Computed values

| Compound | Space group | System | Functional | Result | experiment |
|---|---|---|---|---|---|
| Ga4BAs5 | R3m, no. 160 | -1% uniaxial deformation along [11-20] | MACE-MPA-0 (machine-learned potential) | energy relative to the unstrained cell 0.651 meV/atom; uniaxial stress, positive in tension -0.956 GPa | - |
| MoPt2-type WPt2 | - | under 8 GPa | rev-vdW-DF2 | lowest optical phonon at the zone centre (negative if imaginary) 115.0 cm⁻¹ | - |
| θ-Al2Cu | - | - | PET-OMAD-S (machine-learned potential) | elastic constant C44 29.24 GPa; Poisson's ratio (Hill average) 0.344; longitudinal speed of sound in a polycrystal 5.744 km/s; transverse speed of sound in a polycrystal 2.802 km/s; elastic Debye temperature 384.7 K | Poisson's ratio = 0.34, Debye temperature = 402 K (single crystal, from elastic constants, pulse-echo-overlap elastic constants at 4.2 K) |
| TiPt8 | I4/mmm, no. 139 | - | optB88-vdW | volume 15.6 Å³/atom | volume = 14.96 Å³/atom (diffraction) |